| crystal | space group | case | observed | functional | calculated band gap E_g [eV] |
|---|---|---|---|---|---|
| monoclinic Cu2GeS3 | Cc | - | band gap 1.65 eV (powder, 295 K, quantum-efficiency edge) | GLLB-SC | 0.91 |
| orthorhombic tridymite (SiO2) | #20 | +1% biaxial strain in the (001) plane | unstrained SiO2 (phase not stated): band gap 9.0 eV (indirect) | HSE06@PBE | 7.38 |
| Fe2Pt | R32 | on the lattice of Ru2Pt | - | vdW-DF | 0.00 |
| rock-salt AgCl | Fm-3m | - | band gap 3.0 eV | HSE06@PBE | 2.34 |
| h-BN | - | +0.8% uniaxial strain along [1-100] | unstrained BN (hexagonal, P63/mmc): band gap 5.9 eV | rev-vdW-DF2 | 3.45 |
| NbMoSe3Te | #156 | - | - | optB88-vdW | 0.00 |
| BeSO4 | #216 | - | - | hybrid DFT (HSE06) | 7.84 |
| InGaO3 | R-3 | -2.4% biaxial strain in the (0001) plane | unstrained InGaO3 (β-Ga2O3 type, C2/m): band gap 3.3 eV (approximate) | HSE06@PBE | 3.52 |
| GeSe | - | sheet, +1% uniaxial strain in its plane, at right angles to a shortest lattice vector | - | DFT (LDA) | 0.83 |
| PdPt3GeSi3 | #6 | on the lattice of PdNi3GeSi3 | - | LAK | 0.00 |
| cubic double perovskite Ba2CaOsO6 | - | +2.25% biaxial strain in the (111) plane, other dimensions held | - | DFT (PBEsol) | 0.00 |
| ordered W0.75Mo0.25O3 | #75 | -3.6% biaxial strain in the (100) plane | - | HSE06@PBE | 2.38 |
| Ge3Si | P-3m1 | - | - | PW91 | 0.17 |
| Ge2Si5C5 | Cm | - | - | r2SCAN+rVV10 | 0.00 |
| zinc blende InN | - | -2.4% biaxial strain in the (001) plane | unstrained InN (zincblende, F-43m): band gap 0.61 eV (direct) | PBE0 | 1.03 |
| hexagonal La2O3 | #164 | at 3 GPa | La2O3 (P-3m1) at ambient pressure: band gap 6.0 eV | GW (G0W0 from PBE) | 5.43 |
| ordered In0.5Sc0.5N | #122 | - | - | SCAN | 2.23 |
| HfIr3Rh3As4 | #38 | -2% biaxial strain in the (100) plane | - | DFT (PBEsol) | 0.00 |
| PtAs2 | #15 | - | PtAs2 (Pa-3): band gap 0.5 eV | DFT (PBEsol) | 0.35 |
| Ga2AuBi3 | #191 | - | - | DFT (PBEsol) | 0.00 |
| B1 AgBr | - | +1% biaxial strain in the (111) plane, other dimensions held | unstrained AgBr (Fm-3m): band gap 2.68 eV (4.2 K, analysis of the indirect optical absorption edge) | DFT (r2SCAN) | 1.24 |
| LiNbO2 | P3m1 | - | - | DFT (PBE) | 0.00 |
| B3 AlP | - | -1.6% biaxial strain in the (001) plane | unstrained AlP (F-43m): band gap 2.5 eV (4 K, excitonic edge of the indirect gap) | GW (G0W0 from PBE) | 2.21 |
| CaCd2P2 | #164 | +1.6% uniaxial strain along [11-20] | unstrained CaCd2P2 (P-3m1): band gap 1.58 eV (powder, photoluminescence) | HSE06@PBE | 1.61 |